Benchmark for double perovskite Ca2InSbO6

Band gap. Calculations give 5.32 eV with DD-r2SCANH with spin-orbit coupling, 3.16 eV with DFT (r2SCAN) and 4.10 eV with hybrid DFT (HSE06). Experiment gives 4.5 eV (powder, diffuse reflectance).